Simulation summary

We ran WC on BaGa3(10-11) [P6_3/mmc] (14.5 Å film) and found that its calculated E_gap is 0.0 eV. We ran BLYP on AuCuIn(100) [I4mm] (8.5 Å film) and found that its WF is 4.0 eV. Measurements on AlSiP3 (Pnma) find a = 5.861, b = 9.872, c = 6.088 Å (diffraction, on the paper's own axes). When AlSiP3 [Pnma] is calculated with DFT (r2SCAN), the length of lattice vector a is 5.881 angstrom, the lattice constant b is 9.881 angstrom, the unit-cell parameter c is 6.104 angstrom, the density is 2.772 g cm⁻³, the average nearest-neighbour interatomic distance is 2.255 angstrom and the shortest interatomic contact is 2.171 angstrom. We ran SevenNet-0+D3(BJ) (machine-learned potential) on tribarium silicate [P-43m] and found that its formation energy is -3.0 eV per atom. When HgZn2S3(11-20) [R3m] (5.8 Å film) is calculated with DFT (PBEsol), the ionization potential is 6.0 eV. We ran DFT (PBEsol) on a thin (101)-oriented layer of TaAl6 (about 8 Å thick ({771} on the underlying cubic axes), with Ga for the outermost Al) and found that its WF is 4.1 eV. When Ba3LaS4 [P2/c] is calculated with DFT (PBEsol), the electronic density of states near the Fermi level (within about 0.4 eV) is 0.293 states/eV per atom, the G_VRH is 30.27 GPa, the Hill-averaged Young's modulus is 76.79 GPa, the VRH Poisson's ratio is 0.269, the polycrystalline longitudinal elastic wave velocity v_l is 4.466 km/s and the transverse wave speed c_T in a polycrystalline solid is 2.513 km/s. When the (110) surface of V2FeNiSn2 [I-42d] (8.1 Å film) is calculated with DFT (PBEsol) (remark: doubtful), the maximum spin magnetic moment on a single atom is 1.385 μ_B. We ran rev-vdW-DF2 on Pt3In8Ga [Pm-3m] (remark: doubtful: it includes the strain energy of another functional's geometry) and found that its formation energy is -0.3 eV per atom. We ran hybrid DFT (HSE06) on MnAuAg(100) [I4mm] (5.0 Å film) and found that its electronic density of states near the Fermi level (within about 0.2 eV) is 0.316 states/eV per atom, its spin polarization ratio near the Fermi energy is -23.70 % and its maximum spin magnetic moment on a single atom is 4.592 μ_B. We ran hybrid DFT (HSE06) on In5AlAs3Sb3 [P3m1] and found that its calculated HOMO-LUMO gap is 0.098 eV. We ran hybrid DFT (HSE06) on the (100) surface of RuRh2Pt6 [C2/m] (8.2 Å film) and found that its WF is 5.2 eV.